Simulation summary

| Formula | Space group | Case | experiment | Functional | Remark | Result |
|---|---|---|---|---|---|---|
| Zr$_6$Ag$_7$F$_{31}$ | R-3, #148 | ε_[11-20] = +1%, uniaxial | unstrained Zr6Ag7F31 (R-3): volume 12.61 Å³/atom (diffraction) | r²SCAN | - | volume 12.5 Å³ per atom |
| In4TeS3 | C2/m | Cm order with 0% unlike pairs | - | PET-MAD-S 1.6 (machine-learned potential) | - | formation energy -0.61 eV per atom |
| CdZnSSe | P63mc | -2% biaxial strain in the (10-10) plane | - | PET-OMAD-S+D3(BJ) (machine-learned potential) | - | energy relative to the unstrained cell 5.369 meV/atom; mean in-plane stress, positive in tension -1.864 GPa |
| C17H22O5S | P1 | - | - | rVV10 | - | longest distance from S to its first shell of neighbours 1.854 Å |
| Zn$_7$PbS$_7$Se | P3m1, #156 | - | - | mTASK | - | onset of strong absorption (10 per μm) 3.626 eV; reflectance at 589 nm 16.95 %; refractive index at 589 nm 2.399; extinction coefficient at 589 nm 0.046; refractive index at 193 nm 2.515; extinction coefficient at 193 nm 1.140 |
| Y$_6$AsBi$_3$Sb$_2$ | C2, #5 | - | - | PET-OMAD-S (machine-learned potential) | - | volume 28.6 Å³ per atom |
| Sc4RhCo2Mg | R-3m | - | - | HSE | doubtful: a missing or small moment may come from starting with too little spin, or none | volume 16.8 Å³ per atom |
| InPd$_6$Gd$_2$ | P-3m1, #164 | - | - | r²SCAN | - | elastic Debye temperature 191.7 K |
| Al$_6$PtCo | R3m, #160 | - | - | EAM (force field) | doubtful: it relaxed to a cell whose proportions differ from the given one's by over 8% | bulk modulus 76 GPa |
| FrRb2NbTe4 | I-42m | - | - | SOGGA11 | - | calculated smallest direct gap 1.511 eV |
| Al$_4$MgLi$_3$ | P-4m2, #115 | - | - | GGA-PBEsol | - | density of states within about 0.2 eV of the Fermi level 0.382 states/eV per atom |
| HgCdSe$_2$ | I-42d, #122 | - | - | r²SCAN | - | volume 29.3 Å³ per atom |